CeCuGe (P63/mmc) was studied in PBEsol+SOC, where its net moment equals 0.29 μB per atom. In experiments on it, the saturation moment per atom is 0.4 μB (powder, 4.2 K, magnetization to 35 T extrapolated to zero field).

Sn2Hf (#63) ((001) biaxial strain, ε = -2.25%) was studied in HSE06 (remark: without LO-TO splitting), where its top optical phonon equals 184 cm⁻¹.

Within r2SCAN, CdPb3Te3S (#47) (remark: doubtful: the cell and its end members may not have kept one structure) is found to have an energy of mixing from Pb3CdS4 and Pb3CdTe4 in the Pmmm structure of 21.23 meV/atom.

Within OFR2, stannite Cu2HgSiTe4 (I-42m) is found to have a volume of 27.4 Å³ per atom.

Ni4Mo (#87) was studied in PBEsol, where its energy of formation equals -0.11 eV per atom.

InAg3 (#139) was studied in r2SCAN, where its volume equals 18.3 Å³ per atom. As measured, InAg3 (Pm-3m) has a volume of 17.79 Å³/atom (diffraction).

AlCu2Ta (#123) was studied in r2SCAN, where its density of states within about 0.2 eV of the Fermi level equals 0.443 states/eV per atom, its mean Fermi velocity equals 6.451 10⁵ m/s, its shear modulus (Hill average) equals 75.15 GPa, its Young's modulus (Hill average) equals 196.3 GPa, its elastic constant C11 equals 231.9 GPa and its elastic constant C12 equals 142.8 GPa.

AgVZr (#129) (at 5 gigapascals) was studied in r2SCAN, where its density of states within about 0.2 eV of the Fermi level equals 0.775 states/eV per atom.

Within PET-MAD-S 1.6 (machine-learned potential), TlLa2RbSe4 (#187) is found to have a shear modulus (Hill average) of 17.48 GPa, a Young's modulus (Hill average) of 44.42 GPa, an elastic constant C11 of 60.47 GPa, an elastic constant C12 of 23.57 GPa, an elastic constant C13 of 19.72 GPa and an elastic constant C33 of 46.74 GPa.

Within r2SCAN, Cu2BaSi2N (#139) is found to have a volume of 16.5 Å³ per atom.

CuBa2O2F (#166) ((0001) biaxial strain, ε = +1%) was studied in SevenNet-l3i5 (machine-learned potential), where its energy relative to the unstrained cell equals 0.810 meV/atom and its mean in-plane stress, positive in tension equals 0.558 GPa.

Within LDA, ordered InAs0.6Sb0.4 (#119) (remark: doubtful: it includes the strain energy of another functional's geometry) is found to have an energy of formation of -0.13 eV per atom.